Calculations on an atomically thin sheet of tungsten(IV) selenide with DFT-r2SCAN yield a lattice constant a of 3.314 Å, a mean distance to the nearest neighbour of 2.534 Å, a height between the outermost atoms of 3.322 Å, a shortest distance from Se to its first shell of neighbours of 2.534 Å and a longest distance from Se to its first shell of neighbours of 2.534 Å. With GFN1-xTB (tight binding), we obtain for AlB3N4 [Pm] (-1% uniaxial deformation along [100]) a calculated band gap of 0.80 eV. With DFT-HSE06, we obtain for strontium titanium trioxide [P6_3/mmc] ((0001) in-plane biaxial strain of +3.6%) a calculated smallest direct gap of 2.982 eV. When unstrained SrTiO3 (Pm-3m) is measured, the smallest direct gap is 3.85 eV (spectroscopic ellipsometry at room temperature). Calculations on ordered In0.5Ga0.5P [P3m1] ((0001) in-plane biaxial strain of +4.5%) with GFN1-xTB (tight binding) yield a lowest optical phonon at the zone centre (negative if imaginary) of 43.00 cm⁻¹. Calculations on KScHf2O6 [P4/mmm] with DFT-PBEsol (remark: doubtful) yield an electron effective mass of 0.86 m_e. With PET-MAD-S 1.6 (machine-learned potential), we obtain for CaCdSn [P-62m] (applied [11-20]–[1-100] shear of +1.12%) an energy relative to the unstrained cell of 0.245 meV/atom and a shear stress of 0.298 GPa. With DFT-PBEsol, we obtain for hexagonal nickel sulphide ((11-20) in-plane biaxial strain of +1.2%) a lowest optical phonon at the zone centre (negative if imaginary) of 85.36 cm⁻¹. Calculations on Ge3BiGaTe6 [R3m] (+1.2% biaxial strain in the (0001) plane) with rev-vdW-DF2 yield an energy relative to the unstrained cell of 1.507 meV/atom and a mean in-plane stress, positive in tension of 0.728 GPa. Calculations on Nb3Mo3PtAl [R3] (-2% uniaxial deformation along [0001]) with PET-OMAD-S (machine-learned potential) yield a volume of 15.9 Å³/atom. With RPBE, we obtain for In3ScO6 [R3] (remark: doubtful: it includes the strain energy of another functional's geometry) a formation energy of -1.97 eV/atom. Calculations on rutile NiF2 [P42/mnm] with DFT-r2SCAN yield a volume of 11.0 Å³/atom. Experimentally, it has a volume of 11.11 Å³/atom (diffraction). Calculations on an atomically thin sheet of plumbous iodide with DFT-PBEsol yield a calculated smallest direct gap of 2.800 eV.